DFT results

Measurements on LuO4Ta (P2/c) at ambient pressure find a volume of 11.92 Å³/atom (diffraction).
Task: estimate the GGA-PBEsol result for LuO4Ta (Cmc21, orthorhombic) (at 10 GPa).
Answer: volume 12 Å³ per atom

Task: estimate the PBE+U result for CaPbTi2O6 (Pmm2) (on the lattice of CaPbZr2O6).
Answer: theoretical band gap 2.5 eV

Q: What does rSCAN give for Pt4Si3Ti (Pm, monoclinic) (-2.4% biaxial strain in the (010) plane)?
A: The density of states within about 0.2 eV of the Fermi level is 0.362 states/eV per atom.

Task: estimate the vdW-DF-cx result for NbTe4W (P-6m2, hexagonal).
Answer: volume 25 Å³ per atom

Task: estimate the GGA-PBE result for InN3Sc2 (P-3m1, trigonal).
Answer: elastic constant C33 364.6 GPa, elastic constant C44 92.05 GPa, Poisson's ratio (Hill average) 0.244, longitudinal speed of sound in a polycrystal 7.727 km/s, transverse speed of sound in a polycrystal 4.494 km/s and elastic Debye temperature 647.7 K

Task: estimate the GGA-PBEsol result for ordered Sn0.2Si0.8C (R3m, rhombohedral).
Answer: hole mass (harmonic mean over directions) 0.602 m_e

Task: estimate the GGA-PBEsol result for a sheet of GeBi2Te4 (+2% biaxial strain in its plane).
Answer: energy relative to the unstrained cell 5.276 meV/atom and mean in-plane stress, positive in tension 1.980 N/m

Q: What does r2SCAN+D3(BJ) give for Mo3ReS8 (Imm2) (+1% biaxial strain in the (010) plane)?
A: The lattice constant a is 3.195 Å, the lattice constant b is 24.44 Å, the lattice constant c is 5.557 Å, the density is 5.590 g/cm³, the mean distance to the nearest neighbour is 2.394 Å and the shortest distance from Mo to its first shell of neighbours is 2.395 Å.

Q: What does GGA-PBE give for AlMgO4Sc (Aem2, orthorhombic) (at 6 GPa)?
A: The theoretical band gap is 3.6 eV.

Q: What does PET-OMAD-S (machine-learned potential) give for InSe (I4/mcm, tetragonal)?
A: The volume is 26 Å³ per atom.

Q: What does r²SCAN give for HgPbS2 (R-3m, rhombohedral) (remark: doubtful)?
A: The hole mass (harmonic mean over directions) is 0.328 m_e.

Task: estimate the LAK result for a free-standing 2D crystal of BiSbSnTe4 (+2% uniaxial strain in its plane, at right angles to a shortest lattice vector).
Answer: mean electron effective mass 0.53 electron masses

Q: What does SevenNet-0 (machine-learned potential) give for Hf2TaNi2Si3 (Cm) (-0.8% biaxial strain in the (001) plane)?
A: The volume is 15 Å³ per atom.

Q: What does r2SCAN+rVV10 give for ReSTe (R3m, rhombohedral) (remark: doubtful: it includes the strain energy of another functional's geometry)?
A: The formation energy is -0.1 eV per atom.

Task: estimate the LDA result for AlB3N4 (Imm2).
Answer: theoretical smallest direct gap 2.584 eV

Q: What does r²SCAN give for Nb2B (P-3m1)?
A: The density of states within about 0.2 eV of the Fermi level is 0.608 states/eV per atom and the mean Fermi velocity is 4.211 10⁵ m/s.

Q: What does HSE06 give for La2TiGaO6 (P4/mmm)?
A: The theoretical band gap is 0.0 eV.

Task: estimate the GGA-PBE result for Ge3Hf3N8 (Cc, monoclinic).
Answer: volume 15 Å³ per atom

Q: What does optB88-vdW give for Cu2PtRh (P3m1, trigonal)?
A: The theoretical band gap is 0.0 eV.

Q: What does PW91 give for a free-standing 2D crystal of S2Se2TaV?
A: The net magnetic moment is 0.2 μB per atom.

Measurements on AlGaO3 (alloy, R-3c) find a band gap of 6.45 eV (film, XPS energy-loss onset).
Q: What does PBE0@PBE give for AlGaO3 (Cm, monoclinic) (at 1.5 GPa)?
A: The theoretical smallest direct gap is 5.982 eV.

Task: estimate the GGA-PBEsol result for AlMo3Nb3Pt (Pmm2, orthorhombic) (-1.5% biaxial strain in the (100) plane).
Answer: density of states within about 0.2 eV of the Fermi level 1.110 states/eV per atom, energy relative to the unstrained cell 11.57 meV/atom and mean in-plane stress, positive in tension -7.438 GPa

Q: What does GGA-PBE give for ordered InP0.5As0.5 (P-4m2, tetragonal) (+1% biaxial strain in the (110) plane)?
A: The lowest optical phonon at the zone centre (negative if imaginary) is 56.69 cm⁻¹.

Q: What does AM05 give for GeHfSi7Ti7 (Pm, monoclinic) (+1.5% biaxial strain in the (001) plane)?
A: The density of states within about 0.4 eV of the Fermi level is 0.427 states/eV per atom.